Calculated properties

Ti₄MgN₅ (space group I4/m, tetragonal) (wavelength: 633, thickness: 10) was studied in r²SCAN, where its CIE a* equals 32, its b* equals 26, its C* (CIE L*C*h) equals 41, its solar absorptance of a flat surface equals 41 %, its light transmittance τv of a layer of thickness 10 nm under daylight illumination equals 75 % and its width of the photon-energy range with indefinite permittivity equals 0.00 eV.
Within HSE06+D3, AlS (space group R3m, rhombohedral) (temperature: 300) is found to have a lattice thermal conductivity along the c axis at 300 K (BTE, HSE06) of 4.29 W m⁻¹ K⁻¹.
SrTeO₄ (space group Pbcn, orthorhombic) was studied in r2SCAN+rVV10, where its density ρ equals 5.08 g/cc, its formation energy with respect to competing phases equals -91 meV/atom and its cohesive energy of the solid equals 4.65 eV per atom.
As measured, BiOF (E0_1 type, P4/nmm) has a density of 9.1 g/cm³. Within r²SCAN, BiOF (space group Pbcm, orthorhombic) is found to have a density ρ of 9.16 g/cc, a formation energy with respect to competing phases of -25 meV/atom and a cohesive energy of the solid of 3.95 eV per atom.
Sc₆AsS₃ (space group P2₁/m, monoclinic) was studied in r²SCAN, where its density ρ equals 3.72 g/cc, its formation energy with respect to competing phases equals 35 meV/atom, its cohesive energy of the solid equals 5.16 eV per atom and its total density of states (TDOS) at EF equals 0.57 per eV per atom.
SnCaBa (space group Pnma, orthorhombic) was studied in phonons at Γ and the response to a field (r2SCAN+rVV10), where its static dielectric constant used in AMSET equals 25.5 and its effective polar optical phonon energy ħω_po equals 15 meV.
Within r²SCAN, Mo2B3 (space group Cmcm) is found to have a r.m.s. velocity on the Fermi surface of 5.44 10⁵ m/s, an ωp (E ∥ a) of 6.01 eV, an ωp,b of 3.97 eV and a c-axis plasma frequency of 6.71 eV.
Within linear response in r2SCAN, ZrHf₃O (space group Cm, monoclinic) is found to have an electron-phonon coupling constant λ (r2SCAN) of 0.46.
Within the Boltzmann equation for a metal (on r2SCAN's electron-phonon coupling, with PBEsol's spin-orbit correction), GaPtSr₂ (space group Amm2, orthorhombic) (spin-orbit: if heavy) is found to have a phonon-limited electrical resistivity at 300 K (r2SCAN, including any spin-orbit correction) of 32.57 μΩ cm, an electron-phonon resistivity at 300 K along the direction of highest conductivity of 19.20 μΩ cm, a resistivity anisotropy ρ_max/ρ_min of 4.89, an electron λ_mfp (300 K, r2SCAN, any SOC correction applied) of 6.9 nm, an electron transport relaxation time τtr at 300 K (Drude model, r2SCAN, incl. any SOC correction) of 11.2 fs and a line resistivity at 8 nm linewidth and 300 K (square cross-section, r2SCAN with any spin-orbit coupling correction) of 26.6 μΩ cm.
SiAs₄Se₈ (space group F-43m, cubic) was studied in r2SCAN+rVV10, where its magnetic moment per atom equals 0.00 Bohr magnetons per atom.
MnNiCa₃O₆ (space group R-3c, rhombohedral) was studied in r²SCAN, where its volume per atom equals 11.4 Å^3/atom.
pyrochlore Y₂Ge₂O₇ was studied in r²SCAN, where its formation energy equals -2.85 eV per atom.
Mo₂Mg₃O₇ (space group Cc, monoclinic) was studied in r2SCAN+U (remark: the magnetic order is undecided), where its largest atomic magnetic moment equals 1.13 μ_B, its saturation magnetisation μ_0M_s equals 0.36 T and its energy of the lowest non-ferromagnetic order relative to the ferromagnetic state equals 0.0 meV per magnetic atom.
Within r²SCAN, the (101) surface of Sr4SnN4 (space group P-1) is found to have a surface energy γ of 0.82 J/m².
Within r²SCAN, NiCoSi₄ (space group P4/mmm, tetragonal) is found to have a volume per atom of 12.6 Å^3/atom.
Measurements on SnHgAg2S4 (orthorhombic) find a density of 5.774 g/cm³ (calculated from lattice parameters, X-ray). Within r2SCAN+rVV10, SnHgAg₂S₄ (space group Pmn2₁, orthorhombic) is found to have a density ρ of 5.67 g/cc, a formation energy with respect to competing phases of 17 meV/atom and a cohesive energy of the solid of 3.15 eV per atom.
Experimentally, In2O3 (Ia-3) has a formation enthalpy of -925.8 kJ/mol (298 K, Kubaschewski thermochemical tables). Rh2O3(II)-type In₂O₃ was studied in r²SCAN, where its formation energy equals -1.81 eV per atom.
Within r²SCAN, Ga₇Fe₅Y (space group Imm2, orthorhombic) is found to have a bulk modulus B0 of 112 GPa.
Within Boltzmann equation in the hybrid HSE06, BaMg5As4 (space group P-3m1) (temperature: 300) is found to have a HSE06-BTE ⟨κl⟩ at 300 K of 1.45 W m⁻¹ K⁻¹, a lowest directional lattice thermal conductivity at 300 K from the Boltzmann transport equation with HSE06 of 1.42 W m⁻¹ K⁻¹, a ratio of maximum to minimum directional lattice thermal conductivity at 300 K from the Boltzmann transport equation with HSE06 of 1.03, a mode-averaged relative phonon linewidth ⟨Γ/ω⟩ (HSE06 + BTE, 300 K) of 4.00 % and a coherence (tunnelling) conductivity normalised to total κL at 300 K (HSE06 + BTE) of 13.64 %.
Within r2SCAN+rVV10, Sc5Bi4Te (space group I4/m) is found to have a shear modulus of 39 GPa and a Young's modulus of elasticity of 99 GPa.
permingeatite (Cu₃SbSe₄) was studied in r2SCAN with the coupling to phonons, where its r2SCAN Sommerfeld coefficient equals 5.44 mJ/(mol K²).
Within HSE06+D3, Bi₂TeS₂ (space group R3m, rhombohedral) is found to have a volume per atom of 26.9 Å^3/atom.
Ni₄B₂S₆O₂₅ (space group P-3, trigonal) was studied in r2SCAN+U, where its volume per atom equals 11.0 Å^3/atom.
Within r2SCAN, with independent particles, La₅CS₄ (space group C2/m, monoclinic) is found to have an optical constant k of the film at 365 nm of 0.73 and a n_film(365 nm) of 2.25.
Ga₃Rh₄Ta (space group I4/mmm, tetragonal) was studied in r²SCAN, where its formation energy equals -0.66 eV per atom.
Within r²SCAN, the (001) surface of Hf4NbC4 (space group I4/m) is found to have a work function of 3.65 eV.
ordered As₂Te₁.₅S₁.₅ (space group P2₁/m, monoclinic) was studied in r2SCAN+rVV10, where its volume per atom equals 26.1 Å^3/atom.
The (112) surface plane of ZnPt₅P (space group P4/mmm, tetragonal) was studied in r²SCAN, where its work function equals 5.28 eV.
The (001) surface of ZnGaAlO4 (space group Imma) was studied in r²SCAN, where its valence band maximum below the vacuum level equals 6.58 eV.
When Ga2O3 (C2/m) is measured, the thermal conductivity is 21 W/(m K) (β). Within GGA-PBEsol, beta-Ga₂O₃ (space group C2/m, monoclinic) (temperature: 300) is found to have a largest eigenvalue of the κl tensor at 300 K (Peierls–Boltzmann equation, DFT-PBEsol) of 20.94 W m⁻¹ K⁻¹, a PBEsol-BTE mean phonon thermal conductivity at 300 K neglecting phonon-isotope scattering of 16.35 W m⁻¹ K⁻¹, a four-phonon scattering fraction for heat-carrying phonons at 300 K (BTE, PBEsol) of 5.4 %, a mean free path at which the normalised cumulative κph reaches 0.5 at 300 K in PBEsol BTE calculations of 65.4 nm, a PBEsol lattice thermal conductivity κa at T = 300 K from the Peierls–Boltzmann equation of 12.32 W m⁻¹ K⁻¹ and a b-axis lattice thermal conductivity κ_lat at 300 K (PBEsol, phonon BTE) of 20.94 W m⁻¹ K⁻¹.
Ba5SbI4 (space group I4/m) was studied in r2SCAN+rVV10, where its volume per atom equals 42.3 Å^3/atom.
Sn₄Au₃Ba (space group P4/mmm, tetragonal) was studied in r2SCAN+rVV10, where its density ρ equals 9.82 g/cc, its formation energy with respect to competing phases equals 37 meV/atom, its cohesive energy of the solid equals 3.81 eV per atom and its total density of states (TDOS) at EF equals 0.36 per eV per atom.